beta-NbNO, +3% strain applied along the [001] axis by DFT (PBE) -> mean atomic volume 11.0 A^3/atom [lab value: unstrained NbNO (P21/c): volume 10.65 Å³/atom (diffraction)]
Sb2TeSe (P3m1), -1% biaxial strain in the (0001) plane by PBE+D3(BJ) -> mean atomic volume 28.6 A^3/atom
Sc₄N₃F₃ (C2) by SevenNet-0 (machine-learned potential) -> mean atomic volume 13.0 A^3/atom
EuAl2Ge (Pnma) by PBE+U -> mean atomic volume 22.5 A^3/atom
MgGeN₂ (P3m1), -1.5% strain applied along the [0001] axis by TPSS -> mean atomic volume 11.9 A^3/atom
ordered K₀.₅Li₀.₅O₄I (R3̄m) by DFT (PBEsol) -> mean atomic volume 16.0 A^3/atom
Nb4VC2N3 (Cm), -3% biaxial strain in the (001) plane by DFT (PBEsol) -> mean atomic volume 10.0 A^3/atom
LiNO₃ (R3̄c) by r2SCAN meta-GGA -> mean atomic volume 9.3 A^3/atom
ordered Ga₀.₇₅Al₀.₂₅As (P3m1), 3 GPa by PET-MAD-S 1.6 (machine-learned potential) -> mean atomic volume 21.9 A^3/atom
MgZn2O3 (Imm2) by MACE-MPA-0 (machine-learned potential) -> mean atomic volume 12.3 A^3/atom
Ga₂NSb (P3m1) by r2SCAN meta-GGA -> mean atomic volume 18.9 A^3/atom
ordered W₀.₇₅Mo₀.₂₅S₂ (P6̄m2) by GFN1-xTB (tight binding) -> mean atomic volume 17.1 A^3/atom
GeSb₂Se₄ (I4̄m2), 2 GPa by PET-OMAD-S (machine-learned potential) -> mean atomic volume 24.5 A^3/atom
Si₈C₇Ge (Pm) by DFT (PBE) -> mean atomic volume 11.5 A^3/atom
Ta2Nb4CN2 (C2), +1% uniaxial strain along [001] by r2SCAN meta-GGA -> mean atomic volume 13.6 A^3/atom
BaCrO₂ (P4/mmm) by DFT (PBE) -> mean atomic volume 15.7 A^3/atom
CaCdZn (Ima2) by DFT (PBE) -> mean atomic volume 24.1 A^3/atom
AuAgPb₃ (C2) by DFT (PBEsol) -> mean atomic volume 25.1 A^3/atom
Ge3Si (P-4m2) by TPSS -> mean atomic volume 22.7 A^3/atom
L21 AuAgZn₂ by r2SCAN meta-GGA -> mean atomic volume 15.5 A^3/atom [lab value: volume 15.60 Å³/atom (diffraction)]
MgZnO2 (R-3m) by DFT (PBEsol) -> mean atomic volume 9.5 A^3/atom
LiBiSn2O6 (P4/mmm) by SevenNet-0+D3(BJ) (machine-learned potential) -> mean atomic volume 13.2 A^3/atom
MoP₂ (C2/m), biaxially strained by +3% in the (001) plane by PET-OMAD-S (machine-learned potential) -> mean atomic volume 14.9 A^3/atom
Ga₅AlN₆ (P3m1) by DFT (PBE) -> mean atomic volume 11.6 A^3/atom